Formula, Symmetry, Case, measured, Theory, Remark, Result
LiFeMo2O8, P-1, -, "ordered moment = 4.23 μB (for Fe, 1.5 K, neutron powder diffraction)", PBE+U, -, largest local spin magnetic moment μ_spin 4.320 μ_B
Na2SiO3, Cmc21, -, -, DFT-r2SCAN, -, computed bandgap 4.6 eV
HfVSi2, Cmmm, -, -, DFT-PBE, -, theoretical density 7.775 g cm⁻³; mean nearest-neighbour (NN) spacing 2.551 Å; cell length a 3.644 Å; cell length b 4.487 Å; unit-cell edge length c 7.461 Å; average nearest-neighbor distance at the 12-coordinate Hf site 2.882 Å
YSc2N3, P-3m1, -, -, SevenNet-l3i5 (machine-learned potential), -, elastic stiffness constant C44 120.3 GPa
Ga2AlN3, Cm, -, -, DFT-PBEsol, -, cell length a 11.62 Å; cell length b 3.158 Å; unit-cell edge length c 7.494 Å; theoretical density 5.215 g cm⁻³; mean nearest-neighbour (NN) spacing 1.916 Å; lattice parameter β (conventional cell) 105.1 °
ScTaO4, Pnc2, -, -, DFT-PBEsol, -, orientationally averaged effective hole mass (harmonic average) 2.510 m_e; shear modulus (VRH average) 74.52 GPa; E_VRH 196.6 GPa; VRH Poisson's ratio 0.319; vL (polycrystal) 6.353 km/s
B20 MnSi, P213, -2.4% biaxial strain in the (001) plane, -, MACE-MPA-0 (machine-learned potential), -, strain-induced change in total energy 16.57 meV/atom; direction-averaged in-plane stress σip (positive for tension) -9.561 GPa
PdNi, Pm-3m, -, -, DFT-PBEsol, doubtful: it includes the strain energy of another functional's geometry, ΔE relative to C2/m 47.99 meV/atom
RhCo, P63/mmc, -, -, WC, -, total magnetic moment per atom 1.1 μB/atom
AlB3N4, Imm2, at 2 GPa, -, PET-OMAD-S+D3(BJ) (machine-learned potential), -, atomic volume 9 Å³ per atom
Ba2CaSn3O9, Cmmm, -, -, MACE-MPA-0 (machine-learned potential), -, ΔEf -2.3 eV atom⁻¹
cubic Pt3Al, -, -, -, r2SCAN+rVV10, -, electronic density of states near the Fermi level (within about 0.2 eV) 0.649 states/eV per atom; mean Fermi velocity ⟨vF⟩ 3.970 10⁵ m/s